Calculated properties

DFT-PBE run on CdSnO3 [Pnma], (001) surface, 8.3 Å film finished: electron affinity = 5.89 eV
HSE06@PBE run on CdP2 [Pna21], (010) surface, 5.5 Å film finished: electron affinity = 3.34 eV
rev-vdW-DF2 run on rhombohedral LuTlPI [R3m], atomically thin sheet, 1 monolayer (remark: doubtful) finished: electron affinity = 3.33 eV
rSCAN run on triclinic Na3AgGe2S6 [P1] (remark: doubtful: it includes the strain energy of another functional's geometry) finished: energy of mixing from Ag2GeS3 and Na2GeS3 in the Cmc21 structure = 10.37 meV/atom
PBE+D3(BJ) run on monoclinic HfVS4 [P2/m], atomically thin sheet, N = 2 layers finished: density of states within about 0.2 eV of the Fermi level = 0.448 states/eV per atom, spin polarisation near the Fermi level = 91.72 %, largest spin moment on one atom = 1.018 μB
DFT-PBEsol run on L12 AgPt3(1 1 1) [Pm-3m], 9.1-Å-thick slab finished: mean distance to the nearest neighbour = 2.750 Å, distance between the film's outermost nuclei = 7.211 Å, shortest distance between two atoms = 2.741 Å
PBE+D3(BJ) run on monoclinic Cd2HgCl6 [C2/m] finished: lattice constant a = 11.85 Å, lattice constant b = 3.882 Å, lattice constant c = 10.71 Å, density = 4.642 g/cm³, mean distance to the nearest neighbour = 2.660 Å, β of the conventional cell = 112.1 °
DFT-PBE run on Ta2C [Fd-3m] finished: lattice constant a = 8.763 Å, density = 14.76 g/cm³, mean distance to the nearest neighbour = 2.186 Å, shortest distance between two atoms = 2.186 Å; vs experimental value: Ta2C (phase not stated): density 15.1 g/cm³ (298 K, specific gravity relative to water)
DFT-PBE run on B2 RuAl(1 1 0), 10.5-Å-thick slab finished: work function = 4.89 eV
PBE+D3(BJ) run on cinnabar-type CdTe, As_Te center, 1 of 12 replaced finished: computed gap between filled and empty levels = 0.000 eV
BLYP run on CsRbPtI6 [F-43m] finished: shear modulus (Hill average) = 4.71 GPa, Young's modulus (Hill average) = 12.45 GPa, highest zone-centre vibration of the computed cell = 164.8 cm⁻¹, energy of mixing from Rb2PtI6 and Cs2PtI6 in the Fm-3m structure = 1.031 meV/atom, Poisson's ratio (Hill average) = 0.322, longitudinal speed of sound in a polycrystal = 1.927 km/s
RPBE run on hexagonal TaNbC2(11-20) [P-6m2], 9.2-Å-thick slab finished: work function = 3.84 eV
LDA (VWN) run on 2H-WTe2 [P63/mmc], atomically thin sheet, 1 monolayer finished: computed smallest direct gap = 1.120 eV
HSE06@PBE run on trigonal Cd4SSe3 [P3m1] finished: computed widest gap near the Fermi level = 1.446 eV, computed gap between filled and empty levels = 1.446 eV
DFT-PBE run on monoclinic Ge3Sn2SiN8 [Pm] finished: density = 5.154 g/cm³, mean distance to the nearest neighbour = 1.848 Å, lattice constant a = 8.253 Å, lattice constant b = 3.184 Å, lattice constant c = 8.332 Å, β of the conventional cell = 118.8 °
DFT-PBE run on B2 TiOs [Pm-3m], (110) surface, 13.0 Å film finished: surface energy = 2.87 J/m2
DFT-PBEsol run on cubic Cs3AlF6(1 1 0), 13.0-Å-thick slab finished: surface energy = 0.23 J/m2
DFT (r2SCAN) run on chalcopyrite AgInS2 [I-42d], (110) surface, 6.3 Å film finished: computed smallest direct gap = 1.801 eV; vs experimental value: bulk AgInS2 (I-42d): band gap 1.87 eV (300 K)
DFT (LDA) run on rhombohedral TaS2 [R-3m], atomically thin sheet, N = 3 layers finished: cleavage energy = 0.35 J/m2
r²SCAN+D3(BJ) run on orthorhombic BiSbS2Br2 [Pmn21] (remark: doubtful: it includes the strain energy of another functional's geometry) finished: formation energy = -0.71 eV/atom
PET-OMat-S (machine-learned potential) run on hexagonal Pb2Si3Ge [P-6m2] finished: bulk modulus = 47 GPa
DFT-PBEsol run on tetragonal LiSbTe2(1 0 0) [P-421m], 7.3-Å-thick slab finished: surface energy = 0.29 J/m2
DFT-PBEsol run on trigonal VTaNbC3 [P3m1], neutral Vac_V center, 24-atom host supercell, chemical potentials taken from the elemental phases finished: formation energy = 4.84 eV
rSCAN run on cubic TiC(1 1 0), 9.1-Å-thick slab finished: computed band gap = 0.00 eV